[PET-MAD-S 1.6 (machine-learned potential)] monoclinic Si (space group C2/m) (remark: without LO-TO splitting): highest zone-center phonon = 535 cm⁻¹; vs expt.: Si (diamond, Fd-3m): highest zone-centre phonon 15.56 THz (Raman spectroscopy)
[MGGAC] triclinic C₁₅H₂₆O₃S (space group P1), 0.5 GPa: hole mass (harmonic mean over directions) = 4.341 m_e
[DFT-LDA] rhombohedral Sn₃Cu₂AgS₈ (space group R3̄m), with the lattice vectors of Ti₃Cu₂AgS₈: density of states within about 0.4 eV of the Fermi level = 0.291 states/eV per atom
[r2SCAN meta-GGA] tetragonal VIr₃ (space group I4/mmm): volume = 14 Å³ per atom; vs expt.: VIr3 (Pm-3m): volume 13.83 Å³/atom (diffraction)
[r2SCAN meta-GGA] orthorhombic CaRhFeAsP (space group Imm2), shear strain of +1.5% between the [010] and [001] directions: mean distance to the nearest neighbour = 2.450 Å, shortest distance from As to its first shell of neighbours = 2.387 Å, longest distance from As to its first shell of neighbours = 2.997 Å
[DFT (PBEsol)] Cd3Zn5Te8 (space group R3m): calculated smallest direct gap = 0.736 eV
[r2SCAN+rVV10] cubic CrZn₁₂ (space group Im3̄) (remark: not the ground state): magnetic moment = 0.3 μB per atom
[DFT-LDA] orthorhombic Co₂Ir₃Al₄ (space group Pmmm), parallel spins: magnetic moment = 0.4 μB per atom
[DFT (PBEsol)] Pd2As (space group Cmc21), -2.4% biaxial strain in the (001) plane: density of states within about 0.4 eV of the Fermi level = 0.360 states/eV per atom, energy relative to the unstrained cell = 9.683 meV/atom, mean in-plane stress, positive in tension = -4.346 GPa
[r2SCAN meta-GGA] tetragonal FePd₄Ni₄ (space group I4/mmm): volume = 13 Å³ per atom
[HSE06+BSE] orthorhombic CS₂ (space group Pbcn), 1 GPa: binding energy of the lowest direct exciton = 2.000 eV
[DFT-LDA] tetragonal Pt₅NiSb (space group P4/mmm) (remark: doubtful: it includes the strain energy of another functional's geometry): formation energy = -0.1 eV per atom